According to r2SCAN+rVV10, cobalt trifluoride (CoF<sub>3</sub>) (No. 141) has a cohesive energy of 4.04 eV/atom. In experiments on CoF3 (R-3c), the cohesive energy is 3.77 eV per atom (heats of formation).
At the r2SCAN level, La<sub>2</sub>Pt<sub>2</sub>Sn (No. 63) shows a magnetization M of 0.00 Bohr magnetons per atom.
According to r2SCAN+U, Hf<sub>2</sub>NiO<sub>6</sub>Sr (No. 12) has a crystal density of 6.54 g/cm³ and a formation energy with respect to competing phases of 145 meV/atom.
At the r2SCAN+U level, FeMnO<sub>4</sub>Si (No. 74) shows an atomic volume of 10.2 A^3/atom.
According to vdW-DF3-opt2, HoPd3Au3Hg (R-3m) (remark: 4f levels left out) has a computed energy gap of 0.00 eV.
At the r2SCAN+U level, alpha-cobalt sulfate shows an enthalpy of formation of -1.55 eV/atom. In the lab, CoSO4 (Cmcm) shows a formation enthalpy of -888 kJ/mol (powder, 298.15 K, calorimetry).
At the HSE06 level, H<sub>3</sub>KMn (No. 194) shows a maximum local moment m<sub>max</sub> of 3.73 μ_B and a saturation magnetisation μ_0M_s of 0.00 T.
At the r2SCAN level, Cr<sub>2</sub>CsOS<sub>2</sub> (No. 51) shows a crystal density of 4.42 g/cm³, a formation energy with respect to competing phases of 11 meV/atom, a cohesive energy of 4.21 eV/atom and a DOS at E<sub>F</sub> of 0.22 per eV per atom.
According to r2SCAN, LiSc2HfC2 (P63/mmc) has an atomic volume of 17.4 A^3/atom.
According to r2SCAN, PdPt3S4 (P42/m) has a magnetization M of 0.00 Bohr magnetons per atom.
According to r2SCAN+rVV10, AlBe<sub>2</sub>ScTe<sub>5</sub> (No. 156) has a crystal density of 4.98 g/cm³, a formation energy with respect to competing phases of 76 meV/atom and a cohesive energy of 3.82 eV/atom.
At the r2SCAN level, CoMoP (No. 189) shows a bulk modulus B of 268 GPa.